Simulation summary

| Compound | Symmetry | Case | Functional | Remark | Result | experiment |
|---|---|---|---|---|---|---|
| α-Si3N4 | P31c, no. 159 | shear strain of +1.8% between the [0001] and [1-100] directions | GFN1-xTB (tight binding) | - | calculated band gap 4.8 eV | unstrained Si3N4 (P31c): optical gap = 5.6 eV (powder, diffuse reflectance edge) |
| Ruddlesden-Popper Ba2PbO4 | I4/mmm | at 10 GPa | HSE06@PBE | - | calculated smallest direct gap 3.331 eV | - |
| VW7N8 | P3m1, no. 156 | -0.75% axial strain in the [0001] direction | DFT-PBEsol | - | mean transverse strain 0.231 % | - |
| Pt2Al | P-3m1, no. 164 | same cell size and shape as Ni2Al | DFT-PBEsol | doubtful: a control may not isolate what it is meant to, or may not be quite as described | density of states within about 0.2 eV of the Fermi level 0.317 states/eV per atom | - |
| InSn | P63/mmc | - | DFT-PBE | - | density 6.420 g/cm³; mean distance to the nearest neighbour 3.135 Å; lattice constant a 4.674 Å; lattice constant c 6.386 Å; shortest distance from Sn to another atom 3.135 Å | - |
| SnSi2 | Cm, no. 8 | same cell size and shape as GeSi2 | DFT-PBEsol | - | mean distance to the nearest neighbour 2.312 Å; mean distance from the Sn site to its 4 nearest neighbours 2.474 Å | - |
| cubic perovskite PbSnO3 | Pm-3m | started as Pm-3m | GW (G0W0@PBE) | - | calculated band gap 2.2 eV | PbSnO3 (Fd-3m): band gap = 2.8 eV (powder, UV-vis diffuse reflectance) |
| Zr6CN5 | C2/m | - | DFT-PBEsol | - | density of states within about 0.4 eV of the Fermi level 0.284 states/eV per atom | - |
| Sn3CdO4 | C2/m, no. 12 | +3.6% (001) biaxial strain, out-of-plane dimension fixed | rev-vdW-DF2 | - | mean distance to the nearest neighbour 2.187 Å; shortest distance from Sn to its first shell of neighbours 2.147 Å; longest distance from Sn to its first shell of neighbours 2.514 Å | - |
| GaAl2BN4 | Pm, no. 6 | - | HSE06@PBE | - | calculated band gap 4.5 eV | - |
| AgLiSe | P4/mmm, no. 123 | - | DFT-PBEsol | - | volume 23 Å³ per atom | - |
| CaPbTe2 | P4/mmm, no. 123 | +0.8% isotropic strain within the (001) plane | DFT-PBE | doubtful | hole mass (harmonic mean over directions) 0.185 m_e | - |